Simulation summary

formula & symmetry & method & result & measured \\
\hline
Nb$_5$C$_4$ & No. 87 & r2SCAN & formation enthalpy -0.67 eV atom⁻¹ & - \\
ullmannite-type IrSbSe & - & r²SCAN+rVV10 & G 92 GPa; Young's modulus 229 GPa & - \\
Y5SeS4 & I4/m & r2SCAN & relative spread of the superconducting gap over the Fermi surface (r2SCAN, with any SOC correction) 69 %; r2SCAN London penetration depth λ$_L$ in the clean limit, including any SOC correction 45 nm; r2SCAN superconducting coherence length in the clean limit, including any spin-orbit correction 139 nm; product λ⟨ω²⟩ of EPC constant and mean square phonon frequency in r2SCAN, with any SOC correction 200 meV²; logarithmic average phonon frequency ω$_{log}$ in r2SCAN, including any spin-orbit correction 13.1 meV & - \\
Sr$_2$TmNbO$_6$ & No. 44 & HSE06 with independent particles, at long wavelengths & static birefringence Δn (HSE06, IPA) 0.004; independent-particle refractive index n(λ → ∞) from the HSE06 band structure 1.96 & - \\
KGaH$_4$ & No. 62 & r2SCAN & net magnetic moment μ 0.00 μB per atom & - \\
Sc$_3$AsTe$_2$ (131) surface & No. 12 & PBEsol & specific surface energy 0.54 J/m2 & - \\
Rb$_2$NaMoCl$_6$ & No. 225 & HSE06 & HSE06 birefringence at 193 nm 0.030; HSE06 refractive index at 193 nm 1.93 & - \\
Ba2NpO5 & C2/c & r2SCAN & formation enthalpy -3.25 eV atom⁻¹ & - \\
BaTeO$_3$ & No. 11 & B3LYP & computed smallest valence-to-conduction band separation at the same k-point 4.31 eV; computed band-gap energy (incl. SOC) 4.30 eV; density ρ 5.24 g/cc; E$_{compound}$ − E$_{competing}$ phases 12 meV atom⁻¹ & smallest direct gap = 3.8 eV (powder, diffuse reflectance), band gap = 3.7 eV (powder, diffuse reflectance) \\
K$_4$Hf$_5$O$_{12}$ & No. 164 & r²SCAN, harmonic & r2SCAN frequency of the lowest optical mode at Γ (negative values denote imaginary frequencies) -2 1/cm; r2SCAN maximum zone-center phonon frequency without the nonanalytic correction 898 1/cm; lowest phonon frequency at cell-doubling wave vectors from r2SCAN (negative values denote imaginary modes) 35 1/cm; r²SCAN maximum phonon frequency ω$_{max}$ 898 1/cm & - \\
Y$_3$C & No. 12 & rev-vdW-DF2 & net magnetic moment μ 0.00 μB per atom & - \\
Mg$_2$Sn$_2$As$_3$P & No. 5 & perturbation theory (r²SCAN) & high-frequency dielectric constant used as input to AMSET 9.3 & - \\